Q: What does PBEsol+D3 give for rhombohedral MgZn6S6Se in R3m, no. 160 (-2% (0001) biaxial strain)?
A: The theoretical smallest direct gap is 1.753 eV.

Q: What does DFT (PBEsol) give for tetragonal LaY2Co2B2O3 in I4/mmm, no. 139 (+1% (001) biaxial strain)?
A: The volume is 12.4 Å³/atom.

Task: estimate the r2SCAN meta-GGA result for tetragonal Fe4Ni2CdGa in P-4m2, no. 115.
Answer: density of states within about 0.2 eV of the Fermi level 0.741 states/eV per atom, spin polarisation near the Fermi level -52.75 % and largest spin moment on one atom 2.946 μB

Task: estimate the r2SCAN+rVV10 result for rhombohedral Ag2WBr6 in R-3, no. 148 (-0.75% (0001) biaxial strain).
Answer: reflectance at 589 nm 20.77 %, refractive index at 589 nm 2.422, extinction coefficient at 589 nm 0.720, refractive index at 193 nm 2.275 and extinction coefficient at 193 nm 0.818

Task: estimate the MACE-MPA-0 (machine-learned potential) result for tetragonal CaAuGa6 in P4/mmm, no. 123.
Answer: lowest optical phonon at the zone centre (negative if imaginary) 36.51 cm⁻¹

Task: estimate the r2SCAN+SOC result for hexagonal CrMoB4 in P6/mmm, no. 191.
Answer: net magnetic moment 0.35 μB/atom

Task: estimate the r2SCAN meta-GGA result for Hf3Fe in Cmcm (+1% biaxial strain in the (001) plane).
Answer: longest distance from Hf to its first shell of neighbours 2.614 Å and strain normal to the (001) plane -1.097 %

Task: estimate the r2SCAN meta-GGA result for tetragonal MgPd6Ga in P4/mmm, no. 123.
Answer: elastic constant C33 181.6 GPa, elastic constant C44 68.14 GPa and Poisson's ratio (Hill average) 0.396

Q: What does r2SCAN+rVV10 give for trigonal NaCuCdS2 in P3m1, no. 156 (external pressure of 4.5 GPa) (remark: doubtful)?
A: The hole mass (harmonic mean over directions) is 0.381 m_e.

Task: estimate the WC result for monoclinic LaBiO3 in C2/m, no. 12.
Answer: mean electron effective mass 1.75 m_e

Task: estimate the BEEF-vdW result for Sr3Ca3Zn2 in Pmma (remark: doubtful: it includes the strain energy of another functional's geometry).
Answer: formation energy -0.11 eV/atom

Q: What does r2SCAN meta-GGA give for orthorhombic Pt5Ni7 in Pmmm, no. 47?
A: The theoretical band gap is 0.00 eV.

Q: What does WC give for TaRu4Au in F-43m (on the lattice of TaFe4Au)?
A: The density of states within about 0.2 eV of the Fermi level is 1.000 states/eV per atom.

Task: estimate the r2SCAN+rVV10 result for trigonal NbMoS4 in P-3m1, no. 164 (using the NbMoSe4 cell parameters).
Answer: mean distance to the nearest neighbour 2.477 Å and mean distance from the S site to its 3 nearest neighbours 2.477 Å

Q: What does HSE06 hybrid DFT give for Sc2VAsO8 in Amm2 (on the lattice of Sc2NbVO8)?
A: The theoretical smallest direct gap is 4.778 eV.

Task: estimate the DD-r2SCANH result for CuSnCl3 in Pm.
Answer: theoretical smallest direct gap 4.025 eV

Q: What does DFT (PBEsol) give for tetragonal AgBSe2 in I-42d, no. 122 (remark: doubtful)?
A: The hole mass (harmonic mean over directions) is 0.324 m_e.

Q: What does r2SCAN+rVV10 give for orthorhombic Hf2MoAs6 in C222, no. 21?
A: The theoretical band gap is 0.00 eV.

Q: What does PET-OMat-S (machine-learned potential) give for paramontroseite VO2 in Pnma (+1% uniaxial strain along [001]) (remark: doubtful: it relaxed to a cell whose proportions differ from the given one's by over 8%)?
A: The volume is 11.4 Å³/atom.
Measurements on unstrained VO2 (Pnma) find a volume of 11.21 Å³/atom (diffraction).

Q: What does TASK give for Al2SSeTe in P1?
A: The median energy of the optical transitions is 7.181 eV.

Task: estimate the r2SCAN meta-GGA result for rhombohedral SrGeF in R-3m, no. 166 (strained +4.5% in shear between [1-100] and [11-20]).
Answer: mean electron effective mass 0.09 m_e

Task: estimate the HSE06 hybrid DFT result for triclinic Mg2HgZnSeTe3 in P1, no. 1.
Answer: density 5.179 g/cm³, mean distance to the nearest neighbour 2.634 Å, lattice constant a 7.704 Å, lattice constant b 7.721 Å and lattice constant c 8.895 Å

Task: estimate the LDA (VWN) result for LuZrBi in P4/nmm.
Answer: density of states within about 0.2 eV of the Fermi level 0.841 states/eV per atom

Task: estimate the TPSS result for Y8AsP3Sb4 in I4/mmm.
Answer: density of states within about 0.4 eV of the Fermi level 0.126 states/eV per atom

Q: What does PET-OMAD-S (machine-learned potential) give for rhombohedral La4Sn3 in R-3, no. 148 (remark: doubtful: it relaxed to a cell whose proportions differ from the given one's by over 8%; without LO-TO splitting)?
A: The highest zone-center phonon frequency is 123 cm-1.

Q: What does WC give for CoIn2 in Fddd (+1.5% uniaxial strain along [001])?
A: The theoretical band gap is 0.00 eV.

Task: estimate the DD-RSH-CAM result for triclinic C10H6N2O4 in P-1, no. 2 (external pressure of 1.5 GPa).
Answer: theoretical band gap 3.81 eV

Q: What does EAM (force field) give for trigonal CoPt in P-3m1, no. 164?
A: The elastic constant C44 is 62.15 GPa, the Poisson's ratio (Hill average) is 0.373, the longitudinal speed of sound in a polycrystal is 4.414 km/s, the transverse speed of sound in a polycrystal is 1.986 km/s and the elastic Debye temperature is 283.4 K.

Task: estimate the HLE17 result for rhombohedral AlSCl in R3m, no. 160 (under uniaxial strain of +1.6% in the [11-20] direction).
Answer: onset of strong absorption (10 per μm) 5.720 eV, reflectance at 589 nm 9.472 %, refractive index at 589 nm 1.889, extinction coefficient at 589 nm 0.000, refractive index at 193 nm 2.792 and extinction coefficient at 193 nm 0.341

Q: What does EAM (force field) give for orthorhombic Fe6Pd5Ni in Immm, no. 71?
A: The volume is 13.1 Å³/atom.

Task: estimate the AM05 result for Au (-1.5% (111) biaxial strain).
Answer: density of states within about 0.2 eV of the Fermi level 0.289 states/eV per atom and mean Fermi velocity 13.29 10⁵ m/s

Task: estimate the SOGGA11 result for Ga2CrTeO8 in Cmmm.
Answer: net magnetic moment 0.17 μB/atom